Calculated properties

Compound; Symmetry; System; Functional; Remark; Calculated band gap [eV]; lab value
Al3Ru2; -; thin film exposing the (001) face, ≈7 Å thick, Al → Co substitution at the outermost Al sites; PBEsol; -; 0.00; -
ReSTe; F-43m; (001) surface, 10.2 Å film; LDA; -; 0.00; -
Mo4S3Se5; Pm; -; GW (G0W0 from PBE); -; 1.15; -
Ni2Cu3Ag; Amm2; -; PBE; -; 0.00; -
B1 PbTe; -; (001) face, 19.3 Å thick; HSE06; -; 1.41; bulk PbTe (Fm-3m): band gap 0.31 eV (direct)
Zr2Hf2Ba4S11O; I4/mmm; -; AM05; -; 0.55; -
zinc-blende BeS; F-43m; -; GW (G0W0 from PBEsol); -; 4.32; band gap 5.5 eV
SnGeSe2; Pmc21; -; HSE06@PBE; -; 1.08; -
VCsAs2Te7; C2; (100) face, 5.3 Å thick; PBE; -; 0.28; -
TiZrSrBaO6; F-43m; -; r2SCAN; -; 2.80; -
Al2Ga2N3As; Cm; (010) face, 8.4 Å thick; PBE; -; 0.93; -
TiC; P63/mmc; (0001) face, 4.3 Å thick; rVV10; -; 0.84; -
Li4SSe; R-3m; (11-20) face, 10.4 Å thick; HSE06; -; 4.06; -
TaC; P63mc; (10-10) face, 5.9 Å thick; PBEsol; -; 0.00; -
Li2TeO3; C2/c; -; PBE+D3; -; 3.26; -
AlGaScN3; P3m1; -; HSE03; -; 3.52; -
Si2Se3S; P1; -; LDA; -; 1.58; -
In2Ga2AsSb3; Cm; -; PBE0; doubtful: the run may have ended in a false, metastable or unconverged electronic or spin state; 0.46; -
Sc2Sb2S3Te3; Cm; sheet, 2 layers; LDA; -; 0.71; -
ScGaAl2P4; P4/mmm; (110) surface, 7.7 Å film; WC; -; 0.00; -
HfTiO4; P21; (100) surface, 14.8 Å film; PBE; -; 2.35; HfTiO4 (orthorhombic, Pbcn): optical gap 3.42 eV (film, annealed, indirect allowed transition, XPS Hf:Ti 0.38:0.62, optical absorption)
Cd2SeS; P-4m2; -; HSE06; -; 1.83; -
AgInTe2; I-42d; -; r2SCAN; -; 0.53; band gap 0.96 eV
ZnMgTe2; Pmn21; (100) face, 8.9 Å thick; PBE; -; 2.31; -
Sn2GeSiO8; C2; -; PBEsol; -; 2.63; -
Sr2OsH6; Fm-3m; -; GW (G0W0 from PBE); -; 3.87; -
GeSb2Se2Te2; R3m; sheet, 1 layer; HSE06; doubtful: the step to a band edge, which was taken from another method's bands, may not hold here; 0.82; -
ullmannite (NiSbS); -; (001) face, 5.9 Å thick; PBE; -; 0.00; bulk NiSbS (P213): band gap 0 eV (metallic, no gap)
In2AsP; P-4m2; -; r2SCANh; -; 0.77; -
AlRu; R-3m; -; LDA; -; 0.00; AlRu (Pm-3m): band gap 0 eV (metallic, no gap)
β-quartz SiO2; -; -; HSE06; -; 7.51; SiO2 (phase not stated): band gap 9.0 eV (300 K)
CaB6; Pm-3m; -; PBEsol; -; 0.00; band gap 1.0 eV (at X point, approximate, ARPES)